When Au2Cu2La (space group I4/mmm) is calculated with r2SCAN meta-GGA, the density of states within about 0.2 eV of the Fermi energy is 0.419 states/eV per atom, the C11 is 116.3 GPa, the C12 is 83.72 GPa, the C13 is 98.86 GPa, the C33 is 127.2 GPa and the C44 is -2.51 GPa.
We ran MACE-MPA-0 (machine-learned potential) on CdSiP2 (space group I-42d) (-1.5% biaxial strain in the (001) plane) and found that its strain energy is 3.086 meV atom⁻¹ and its mean in-plane normal stress in the tension-positive convention is -1.514 GPa.
We ran r2SCAN meta-GGA on PbSn2Te4Zn (space group P4mm) (at 6 GPa) and found that its lattice parameter a is 4.294 Å, its c lattice constant is 12.08 Å, its density is 7.609 g/cm3, its mean nearest-neighbor separation is 2.930 Å, its shortest Sn–neighbor distance in the first coordination shell is 2.897 Å and its longest Sn bond length in the first coordination shell is 3.226 Å.
We ran HSE06 hybrid DFT on Mo3Ta (space group Immm) and found that its heat of formation is -0.14 eV per atom.
When BAl3P4 (space group Amm2) is calculated with MVS, the directional harmonic mean hole mass ⟨1/mh*⟩⁻¹ is 0.357 m0.
We ran PET-MAD-S 1.6 (machine-learned potential) on Ba2Sr2Zn (space group I4/mmm) and found that its V/N is 48.1 Å³ per atom.
When Pu3Ga (space group P4mm) is calculated with DFT (PBEsol), the density is 17.12 g/cm3, the mean nearest-neighbor separation is 2.625 Å, the lattice parameter a is 4.553 Å, the c lattice constant is 3.750 Å and the mean distance between the gallium site and the 12 closest atoms is 3.067 Å. In experiments on Pu3Ga (α (low temperature), partially ordered SrPb3 type, P4/mmm), the density is 14.42 g/cm³ (X-ray).
We ran r2SCAN+D3(BJ) on Ni5AlSe2 (space group I4/mmm) (+2.25% biaxial strain in the (001) plane, other dimensions held) and found that its density of states within about 0.2 eV of the Fermi energy is 0.553 states/eV per atom, its strain energy is 7.148 meV atom⁻¹ and its mean in-plane normal stress in the tension-positive convention is 3.554 GPa.
When Cs2BaClI3 (space group Immm) is calculated with r2SCAN meta-GGA, the heat of formation is -2.13 eV per atom.
When copper(I) hydride (CuH) (space group P63mc) (biaxially strained by -1.2% in the (0001) plane) is calculated with DFT (PBEsol), the lattice parameter a is 2.795 Å, the c lattice constant is 4.564 Å, the density is 6.942 g/cm3, the mean nearest-neighbor separation is 1.709 Å, the shortest Cu–neighbor distance in the first coordination shell is 1.709 Å and the longest Cu bond length in the first coordination shell is 1.721 Å. Experiment gives unstrained CuH (wurtzite, P63mc) a = 2.893, c = 4.614 Å and a density of 6.39 g/cm³.
When Pt2S2SeTe (space group P21/m) is calculated with BEEF-vdW (remark: doubtful: it includes the strain energy of another functional's geometry), the heat of formation is -0.28 eV per atom.
When HfSn2S2Se4 (space group Cm) (+0.8% uniaxial strain along [010]) is calculated with HSE06+D3, the V/N is 25.7 Å³ per atom.
We ran HSE06+D3 on zirconium(IV) molybdate (ZrMo2O8) (space group P-3m1) (under uniaxial strain of +1% in the [1-100] direction) and found that its V/N is 16.4 Å³ per atom. In experiments on unstrained ZrMo2O8 (C2/c), the volume is 13.00 Å³/atom (diffraction).
We ran DFT (PBEsol) on CoOSc2 (space group R-3m) and found that its bulk modulus B0 is 140 GPa.
When FeGaSi (space group C2/m) is calculated with r2SCAN meta-GGA, the density of states within about 0.2 eV of the Fermi energy is 0.539 states/eV per atom, the spin polarisation in the vicinity of the Fermi level is -31.73 % and the maximum atom-resolved spin moment is 0.773 Bohr magnetons.
We ran DFT (PBEsol) on Ga2SeTi6 (space group Fm-3m) and found that its Voigt–Reuss–Hill shear modulus is 38.74 GPa, its E_Hill is 104.3 GPa, its C11 is 157.3 GPa, its C12 is 91.26 GPa and its C44 is 43.10 GPa.
When chalcopyrite magnesium silicon nitride (biaxially strained by -2.4% in the (001) plane) is calculated with DFT (PBEsol), the lattice parameter a is 4.498 Å, the c lattice constant is 8.289 Å, the density is 3.185 g/cm3, the mean nearest-neighbor separation is 1.831 Å, the shortest Si–neighbor distance in the first coordination shell is 1.751 Å and the longest Si bond length in the first coordination shell is 1.751 Å. Experimentally, unstrained MgSiN2 (Pna21) has a density of 3.12 g/cm³ (X-ray density, X-ray powder diffraction).
We ran HSE06 hybrid DFT on FeO2Zn (space group Pmmm) and found that its maximum atom-resolved spin moment is 3.553 Bohr magnetons.
We ran HSE06 hybrid DFT on CaCl6SbTl (space group P312) and found that its computed E_gap is 3.98 eV.
We ran HSE06 hybrid DFT on GeSe (space group P63/mmc) (remark: doubtful: it includes the strain energy of another functional's geometry) and found that its heat of formation is -0.07 eV per atom. Experiment gives GeSe (Pnma) a formation enthalpy of -50.3 kJ/mol, or -0.261 eV/atom (298.15 K, fluorine combustion calorimetry).
When Ge2N4Si (space group I-42d) (+2% axial strain along [001] at fixed cross-section) is calculated with GW (G₀W₀@r2SCAN), the computed E_gap is 4.35 eV.
When GaHgNi2 (space group P42/mmc) (fixed Ir2HgGa cell) is calculated with DFT (PBEsol), the density of states within about 0.4 eV of the Fermi energy is 0.673 states/eV per atom.
When Cs2GaH4F (space group P4/mmm) is calculated with DFT (PBEsol), the k at 193 nm is 0.840.
When In2O6SnSr (space group R-3) is calculated with r2SCAN meta-GGA, the C33 is 119.7 GPa, the C44 is 31.47 GPa, the ν_VRH is 0.277, the aggregate compressional wave velocity VP is 5.397 km/s, the speed of sound (shear waves, polycrystal) is 2.997 km/s and the Debye temperature derived from elastic moduli is 397.3 K.